First-principles data

1. CoAsS [Pmn21]: HSE computed bandgap energy 0.8 eV; vs experiment: CoAsS (cobaltite, Pca21): band gap = 0.6 eV (298 K)
2. Pb(SCN)Cl [No. 62]: HSE computed bandgap energy 4.0 eV
3. Lu(H₂PO₂)₃ [No. 148]: HSE computed bandgap energy 7.3 eV
4. Li₄TiGeO₆ [No. 12]: HSE computed bandgap energy 4.9 eV
5. KNa₂Ag₃Sb₂ [No. 166]: r²SCAN computed bandgap energy 0.8 eV
6. Zn₂Si₂O₃(BO₃)₂ [No. 4]: r2SCAN+rVV10 computed bandgap energy 4.5 eV
7. hexagonal lanthanum(III) bromide: DD-r2SCANH with spin-orbit coupling computed bandgap energy 5.4 eV; vs experiment: band gap = 5.9 eV
8. MgZn₂O₃ [No. 36]: HSE computed bandgap energy 3.4 eV; vs experiment: MgZn2O3 (alloy, P63mc): band gap = 3.99 eV (film, optical transmission)